Simulation summary

DFT-PBEsol run on Al₃PAs₂ in No. 119 (remark: without LO-TO splitting) finished: top zone-centre optical mode = 423 1/cm
PET-OMAD-S (machine-learned potential) run on ordered SrMgSn₀.₂₅Ge₀.₇₅ in No. 6 (remark: without LO-TO splitting) finished: top zone-centre optical mode = 242 1/cm
DFT-PBEsol run on ZnNbVO6 in Cm (remark: without LO-TO splitting) finished: top zone-centre optical mode = 919 1/cm
r2SCAN+D3(BJ) run on CO₂ in No. 60 (remark: without LO-TO splitting) finished: top zone-centre optical mode = 2403 1/cm; vs measured: CO2 (alpha-CO2 (cubic), Pa-3): highest zone-centre phonon 2344 cm⁻¹ (film, 65 K, infrared transmission spectroscopy)
MACE-MPA-0 (machine-learned potential) run on RbAlI₄O₁₂ in No. 5 (remark: without LO-TO splitting) finished: top zone-centre optical mode = 785 1/cm
rVV10 run on C₄H₈N₃O₄As in No. 1 (remark: without LO-TO splitting) finished: top zone-centre optical mode = 3423 1/cm
MACE-MPA-0 (machine-learned potential) run on Rb2Ga2As2O in C2/m (remark: without LO-TO splitting) finished: top zone-centre optical mode = 582 1/cm
DFT-PBEsol run on CaRhAs in No. 131 (remark: without LO-TO splitting) finished: top zone-centre optical mode = 390 1/cm
DFT-PBEsol run on CsKReBr₆ in No. 216 (remark: not the ground state; without LO-TO splitting) finished: top zone-centre optical mode = 214 1/cm
DFT-PBEsol run on AuAlSiO₄ in No. 82 (remark: without LO-TO splitting) finished: top zone-centre optical mode = 950 1/cm
PET-OMat-S (machine-learned potential) run on Ga4AlB3As8 in Pmm2 (remark: without LO-TO splitting) finished: top zone-centre optical mode = 589 1/cm
DFT-PBEsol run on Y2MnRu2 in Immm (remark: without LO-TO splitting) finished: top zone-centre optical mode = 208 1/cm
DFT (LDA) run on Cr₇Sn in No. 200 (remark: without LO-TO splitting) finished: top zone-centre optical mode = 305 1/cm
DFT-PBEsol run on BeCd₃SeTe₃ in No. 38 (remark: without LO-TO splitting) finished: top zone-centre optical mode = 443 1/cm
r2SCAN+D3(BJ) run on C₃H₆S in No. 14 (remark: without LO-TO splitting) finished: top zone-centre optical mode = 3115 1/cm
EAM (force field) run on Fe2Pt5Ni3 in C2/m (remark: without LO-TO splitting) finished: top zone-centre optical mode = 247 1/cm